| Formula | Symmetry | System | Method | Result | expt. |
|---|---|---|---|---|---|
| intermetallic Mg3Ni2Ga3 | Cmcm, orthorhombic | - | r²SCAN | V/N 16.3 Å³/atom | - |
| Fr2AuAs | Cmcm | - | r²SCAN+rVV10 | mean net atomic charge of Fr from Bader analysis 0.71 e; mean net atomic charge of Au from Bader analysis -0.56 e; mean net atomic charge of As from Bader analysis -0.85 e | - |
| Y2AuSn | P21/m | - | r²SCAN | mean net atomic charge of Y from Bader analysis 1.69 e; mean net atomic charge of Au from Bader analysis -1.85 e; mean net atomic charge of Sn from Bader analysis -1.53 e | - |
| intermetallic La2Mg7 | R-3m, rhombohedral | - | r²SCAN | position of the reflectivity dip 440 nm; dip reflectance 57 % | - |
| intermetallic MnNi2Pt9 | P4/mmm, tetragonal | - | r²SCAN | V/N 14.5 Å³/atom | - |
| intermetallic Mg4RhSn2 | Cmmm, orthorhombic | - | r²SCAN | unscreened Drude plasma frequency ħω_p 4.65 eV; minimum principal-axis bare plasma energy ħω_p,min 3.52 eV; energy of the lowest-lying plasmon 13.70 eV; LSPR quality factor −ε′/ε″ (λ = 633 nm) 0.05; solar energy absorption of an opaque layer 44 %; visible transmittance T_vis at a film thickness of 10 nm 27 % | - |
| PaIO6 | R-3 | - | r²SCAN | n(O 2p) per atom summed over filled states 4.7; O 2p-band center vs. VBM (occupied states) -2.07 eV | - |
| rubidium potassium vanadium iodide Rb2KVI6 | R-3, rhombohedral | - | r²SCAN+U+rVV10 | depth of the opposite-spin VBM below the overall VBM 0.04 eV; opposite-spin conduction band edge above the CBM 1.26 eV | - |
| Ca6Zn5Si | Cmmm | - | r²SCAN | L* value 79; a* 0.00; b* value 1; CIELAB chroma C* 1 | - |
| cesium copper gold iodide Cs2Cu2AuI6 | C2/m, monoclinic | - | HSE | maximum absolute site-projected moment within Au spheres 0.22 μ_B | - |
| Rb3Bi2Br3Cl6 | P321, trigonal | - | r²SCAN+rVV10 | ΔE(VB1–VB2) 0.77 eV | - |
| intermetallic Ca3Ni | Cmcm, orthorhombic | - | r²SCAN+rVV10 | imaginary dielectric function ε2 (interband only) at 0.5 eV 77; imaginary dielectric function ε2 (interband only) at 0.75 eV 51; imaginary dielectric function ε2 (interband only) at 1 eV 28; imaginary dielectric function ε2 (interband only) at 1.25 eV 18; imaginary dielectric function ε2 (interband only) at 1.5 eV 15; imaginary dielectric function ε2 (interband only) at 2 eV 11 | - |
| intermetallic Fe5Ir | Cmmm, orthorhombic | recoil-free γ-ray resonance absorption by iridium-193 | r²SCAN | Ir Mössbauer isomer shift with respect to iridium metal 0.87 mm/s | - |
| InGeF3 | P21 | - | r²SCAN+rVV10 shifted to the HSE06 gap | optical absorption edge at 1 μm⁻¹ (direct transitions only) 3.19 eV; calculated absorption onset energy minus bandgap 0.63 eV; optical absorption edge at 10 μm⁻¹ (direct transitions only) 3.61 eV; linear absorption coefficient (direct transitions, 589 nm) 0.00 per μm; ideal solar cell efficiency for a 0.5 μm thick absorber with direct absorption only 2.2 % | - |
| Rb2NpO2Br4 | C2/m, monoclinic | - | HSE | maximum absolute site-projected moment within Np spheres 0.82 μ_B | - |
| Ce2CoGa9Ge2 | P4/nmm | - | r²SCAN | g(EF) 0.53 per eV per atom | - |
| MgInPuCl6 | P-31c | - | r²SCAN+U | modulus of the Pu atomic spin moment with SO coupling 4.56 μ_B; net spin magnetic moment including spin–orbit interaction 4.86 μB per formula unit | - |
| calcium lanthanum tin oxide CaLa2SnO | P4/mmm, tetragonal | - | r²SCAN+rVV10 | V/N 24.6 Å³/atom | - |
| intermetallic Mg2Pd3Ga2 | C2/m, monoclinic | - | r²SCAN | imaginary dielectric function ε2 (interband only) at 3 eV 11; imaginary dielectric function ε2 (interband only) at 5 eV 6.1 | - |
| FePt12Sn3 | P4/mmm | - | r²SCAN | NN Fe–Pt separation 2.74 angstrom; first-neighbor distance r(Pt–Pt) 2.74 angstrom; NN Pt–Sn separation 2.82 angstrom | - |
| zirconium nickel silicide ZrNi15Si4 | P4/mmm, tetragonal | - | r²SCAN | (ρλ)_max (worst transport axis) 49.4 ×10⁻¹⁶ Ω m² | - |
| calcium copper antimonide CaCu2Sb2 | I4/mmm, tetragonal | - | r²SCAN | n(Cu 3d) per atom summed over filled states 9.8; mean energy of the filled copper 3d states measured from the Fermi level -3.46 eV; n(Sb 5s) per atom summed over filled states 1.7; mean energy of the filled antimony 5s states measured from the Fermi level -10.10 eV; n(Sb 5p) per atom summed over filled states 4.2; mean energy of the filled antimony 5p states measured from the Fermi level -3.63 eV | - |
| cesium potassium iridium oxide Cs2K2IrO4 | C2/m, monoclinic | - | r²SCAN | n(O 2p) per atom summed over filled states 5.1; O 2p-band center vs. VBM (occupied states) -2.90 eV | - |
| C4H2N2O4 | P2_12_12_1, orthorhombic | - | r²SCAN+rVV10 | V/N 9.5 Å³/atom | volume = 9.84 Å³/atom (2 K, diffraction) |